crystal & space group & theory & remark & heat of formation [eV per atom] & experiment \\
\hline
La2S3Sc & Immm & AM05 & doubtful: it includes the strain energy of another functional's geometry & -1.99 & - \\
As2BaCr2 & I4/mmm & PBE & not the ground state; doubtful: it includes the strain energy of another functional's geometry & -0.47 & - \\
Cu2Sb & P4/nmm & LDA & doubtful: it includes the strain energy of another functional's geometry & 0.04 & formation enthalpy = -12 kJ/mol (thermochemical compilation) \\
ordered In0.8Ga0.2Sb & Imm2 & PW91 & doubtful: it includes the strain energy of another functional's geometry & -0.12 & - \\
MgO6Zn5 & R3 & rSCAN & doubtful: it includes the strain energy of another functional's geometry & -1.89 & - \\
GaInO6Sc2 & R3 & PBEsol & doubtful: it includes the strain energy of another functional's geometry & -2.66 & - \\
MgNb2O9Pb2Sr & P-3m1 & PW91 & doubtful: it includes the strain energy of another functional's geometry & -2.41 & - \\
ReSb4 & P-1 & PET-OMAD-S (machine-learned potential) & - & 0.18 & - \\
MoReS7SeW2 & Pm & optB88-vdW & doubtful: it includes the strain energy of another functional's geometry & -0.84 & - \\
MgSiTe3 & R3m & MACE-MPA-0 (machine-learned potential) & doubtful: it includes the strain energy of another functional's geometry & -0.22 & - \\
ordered PbTe0.25Se0.75 & Pm-3m & PBEsol & - & -0.48 & - \\
AlN4Sc2Y & Cmmm & TPSS & doubtful: it includes the strain energy of another functional's geometry & -1.67 & - \\
AlN5Sc3Y & Imm2 & PBEsol & - & -1.77 & - \\
As4Li4NiPd & C2/m & PET-OMat-S (machine-learned potential) & - & -0.48 & - \\
Cd3Mg3S8Zn2 & Pm & PET-OMAD-S+D3(BJ) (machine-learned potential) & - & -1.02 & - \\
B20 MnSi & - & LDA & doubtful: it includes the strain energy of another functional's geometry & -0.49 & formation enthalpy = -58.62 kJ/mol \\
AgAlF5K & Pmmm & RPBE & - & -2.76 & - \\
NbO4Sc & Pc & r2SCAN & doubtful: it includes the strain energy of another functional's geometry & -3.27 & - \\
Ta2WMo2 & Fmmm & r2SCAN & - & -0.06 & - \\
2H-AlN & - & r2SCAN & - & -1.63 & formation enthalpy = -318 kJ/mol (298 K, Kubaschewski thermochemical tables) \\
ordered Hf0.5Zr0.5O2 & Pc & LDA & doubtful: it includes the strain energy of another functional's geometry & -3.94 & - \\
CGe & P-6m2 & rSCAN & doubtful: it includes the strain energy of another functional's geometry & 0.80 & - \\
Ga2O3 & Ia-3 & PBE & - & -1.79 & Ga2O3 (C2/m): formation enthalpy = -1080 kJ/mol (298 K) \\
BiKPb & Imma & vdW-DF-cx & doubtful: the k-mesh, or the interpolation on it, may be too coarse & -0.34 & - \\
RuIr & R-3m & PET-OMAD-S (machine-learned potential) & - & 0.01 & - \\
N2VW & Pmm2 & r2SCAN & - & -0.84 & - \\
Cd4PbSe5 & Imm2 & PET-OMat-S (machine-learned potential) & - & -0.57 & - \\
Sb2O3 & P21/c & PBE+D3 & doubtful: it includes the strain energy of another functional's geometry & -1.36 & Sb2O3 (II, octahedral, Fd-3m): formation enthalpy = -166.6 kcal/mol, or -1.445 eV/atom (298 K) \\
Mg3O8P2 & R-3m & LDA & doubtful: it includes the strain energy of another functional's geometry & -2.83 & Mg3O8P2 (P21/c): formation enthalpy = -3780.7 kJ/mol (298 K) \\
PtS2Te2Zr & Pm & rev-vdW-DF2 & - & -0.79 & - \\
ordered Mg0.25Cd0.75O & Pm-3m & MACE-MPA-0 (machine-learned potential) & - & -1.49 & - \\
HfN4O4W2Zr & P1 & LDA & doubtful: it includes the strain energy of another functional's geometry & -2.12 & - \\